MACE-MPA-0 (machine-learned potential) gives Sc2TaNbO8 (P2) a bulk elastic modulus of 162 GPa.
LDA gives the (010) surface of NaSc2AgO4 (C2/m) (4.8 Å film) (remark: doubtful: it includes the strain energy of another functional's geometry) a surface energy of 1.65 J/m².
rev-vdW-DF2 gives a neutral vacancy on the Te sublattice (VTe) (site 2 of 2) in Mo2 S1 Se1 Te2 (P3m1) (supercell size: 24 atoms, reference: pure elements) a ΔEf of 2.34 eV.
r2SCAN+D3(BJ) predicts that P substituting for S (site 2 of 4) in WMoS2Se2 (Pm) (25% P) has an a of 5.617 Å, a cell length b of 3.247 Å, a c lattice constant of 12.60 Å, a mean dopant–neighbour distance over the 3 closest atoms of 2.402 Å and a relative change in mean atomic volume of -0.440 %.
r2SCAN+D3(BJ) predicts that a neutral vacancy on the S sublattice (VS) (site 1 of 3) in Mo2 S3 Se1 (P-3m1) (supercell size: 36 atoms, reference: pure elements) has a ΔEf of 3.40 eV.
PET-MAD-S 1.6+D3(BJ) (machine-learned potential) gives AgBiI4 (Imma) a formation energy per atom of -0.67 eV/atom.
PBE gives NaLaHfZrO6 (I-4) a hole conductivity effective mass (directional harmonic mean) of 1.270 m0.
vdW-DF-C09 predicts that the (001) surface plane of Fe1 S4 Ti2 (C2/m) (5.1 Å thick) (remark: doubtful: it includes the strain energy of another functional's geometry) has a surface energy of 1.91 J/m².
SevenNet-0 (machine-learned potential) predicts that the (100) surface plane of Mo3 Nb2 (C2/m) (19.4 Å thick) has a surface energy of 2.86 J/m².
When CdO (Fm-3m) is measured, the bulk modulus is 147 GPa (powder, high-pressure X-ray diffraction). rSCAN gives rock-salt CdO a bulk elastic modulus of 150 GPa.
r²SCAN predicts that a neutral N-on-C antisite defect (NC) in C1 Hf1 Mo1 N1 (P3m1) (36-atom supercell) has an average nearest-neighbor outward relaxation at the defect site of 0.002 Å and a largest displacement of a host atom of 0.020 Å.
r2SCAN+rVV10 gives the (010) surface of Ga3P2Sb (Imm2) (18.2 Å film) (remark: doubtful: it includes the strain energy of another functional's geometry) a surface energy of 1.01 J/m².
PBEsol gives Cl incorporated on the O sublattice (ClO) (3-fold site) in Mg1 O6 Pb1 Sn2 (R3) (on 1 of 18 sublattice sites) (remark: doubtful: it includes the strain energy of another functional's geometry) a substitution energy of 2.55 eV.
PBE gives the (0001) surface plane of Ge1 Sn1 (R-3m) (7.2 Å thick hydrogen-passivated film) a surface energy referenced to the bulk and molecular H2 of 0.408 J/m².
EAM (force field) gives Cu2 Ti1 Zr1 (P4/mmm) a bulk elastic modulus of 119 GPa.
SevenNet-0 (machine-learned potential) predicts that Li4 Mg1 (C2/m) has a volume per atom of 20.0 Å³ per atom.
PBE predicts that Co2 Mg1 O4 (Fd-3m) has a formation energy per atom of -1.55 eV/atom.
LDA gives Ga incorporated on the Pt sublattice (GaPt) (site 5 of 5) in As1 In2 P1 Pt10 (Pmmm) (5% Ga doping) an electronic density of states near the Fermi level (within about 0.4 eV) of 0.304 states/eV per atom.
PBEsol predicts that a neutral vacancy on the Co sublattice (VCo) in Co1 Mn1 Y1 (Imma) (36-atom supercell) has an electronic density of states near the Fermi level (within about 0.4 eV) of 1.114 states/eV per atom, a spin polarization near the Fermi level of -9.44 %, a net spin magnetic moment per cell of 29.9 Bohr magnetons and a maximum site-projected spin moment of 2.321 Bohr magnetons.
PBEsol gives a neutral H interstitial defect (H_i) in sinoite (Si2N2O) (40-atom supercell) a largest displacement of a host atom of 0.067 Å.
r²SCAN predicts that Cd2HgSe2S (P3m1) has a volume per atom of 27.9 Å³ per atom.
PBE gives P incorporated on the As sublattice (PAs) in Al2 As1 Sb1 (P3m1) (on 1 of 9 sublattice sites) an a of 4.207 Å, a c lattice constant of 6.928 Å, a mean dopant–neighbour distance over the 4 closest atoms of 2.459 Å and a relative change in mean atomic volume of -0.652 %.
MACE-MPA-0 (machine-learned potential) gives a neutral H interstitial in ZrWAl6 (C2/m) (under +1% of biaxial strain in the (001) plane ({101} on the underlying tetragonal axes), 24-atom cell, from the pure elements) a ΔEf of 0.28 eV.
optB86b-vdW gives Cd incorporated on the In sublattice (CdIn) (site 3 of 3) in Hg1 In1 Pt1 (P3m1) (on 1 of 12 sublattice sites) an electronic density of states near the Fermi level (within about 0.4 eV) of 0.386 states/eV per atom.
Experimentally, Hf1 O4 Ti1 (orthorhombic, Pbcn) has an optical gap of 3.42 eV (film, annealed, indirect allowed transition, XPS Hf:Ti 0.38:0.62, optical absorption). HSE06 gives Hf1 O4 Ti1 (I4_1/a) a calculated E_gap of 4.81 eV.
PBEsol predicts that the (100) surface plane of Cd1 Mg4 S5 (I-4m2) (6.0 Å thick) has an E_vac − E_VBM of 6.00 eV.
PBE gives a neutral vacancy on the S sublattice (VS) in Ba1 S3 Ta1 (P6_3/mmc) (30-atom supercell) an average nearest-neighbor outward relaxation at the defect site of 0.155 Å and a largest displacement of a host atom of 0.204 Å.
rSCAN predicts that a neutral Ru-on-Sn antisite in Ru2CoSn (Fm-3m) (32-atom cell, from the pure elements) (remark: doubtful: it includes the strain energy of another functional's geometry) has a ΔEf of 1.68 eV.
r2SCAN+D3(BJ) gives a sheet of In2TeSe (P63mc) (2 layers) a calculated Eg^dir of 1.245 eV.
PW91 gives the (100) surface of NbGeSb (P4/nmm) (9.2 Å film) an electronic density of states near the Fermi level (within about 0.2 eV) of 0.669 states/eV per atom.
PBEsol gives Zn incorporated on the Ga sublattice (ZnGa) in chalcopyrite CuGaSe2 (on 1 of 8 sublattice sites) a substitution energy of 0.23 eV.
PBEsol predicts that the (100) surface of TaW2Si6 (C2/m) (7.9 Å film) has an electronic density of states near the Fermi level (within about 0.2 eV) of 0.563 states/eV per atom.